Computed values

Al4ZrTiO10 (Amm2) by PBEsol -> bulk modulus 181 GPa
Al3GaN2P2 (Cmm2) by PBEsol -> bulk modulus 122 GPa
Ba2Sr2AsSe2I (P2/m) by B3LYP -> bulk modulus 32 GPa
Zr2N (R-3m) by PET-OMAD-S (machine-learned potential) -> bulk modulus 140 GPa
InGa2N2Sb (Cm) by MACE-MPA-0 (machine-learned potential) -> bulk modulus 43 GPa
AgAlSnS4 (I-4) by MACE-MPA-0 (machine-learned potential) -> bulk modulus 30 GPa
Cd3Hg3Se2Te4 (C222) by PBEsol -> bulk modulus 44 GPa
ScZr2Al (P4/mmm) by PBEsol -> bulk modulus 93 GPa
Sr3SeTe2 (P-3m1) by MACE-MPA-0 (machine-learned potential) -> bulk modulus 35 GPa
LiRuCl6 (P-1) by r²SCAN -> bulk modulus 19 GPa
Rb2KInI4 (P2/m) by PET-OMat-S (machine-learned potential) -> bulk modulus 10 GPa
ZnAl2SnO6 (P-3m1) by rev-vdW-DF2 -> bulk modulus 90 GPa
V5W3 (Cmmm) by PET-MAD-S 1.6 (machine-learned potential) -> bulk modulus 187 GPa
α-magnesium sulphate by PET-OMAD-S (machine-learned potential) -> bulk modulus 70 GPa; vs measured: bulk modulus = 64.11 GPa (neutron powder diffraction to 6.4 GPa at room temperature)
Cu2CdSnS2Te2 (Fmm2) by PET-OMat-S (machine-learned potential) -> bulk modulus 51 GPa
Cd3WN4 (I-42m) by PET-OMAD-S (machine-learned potential) -> bulk modulus 126 GPa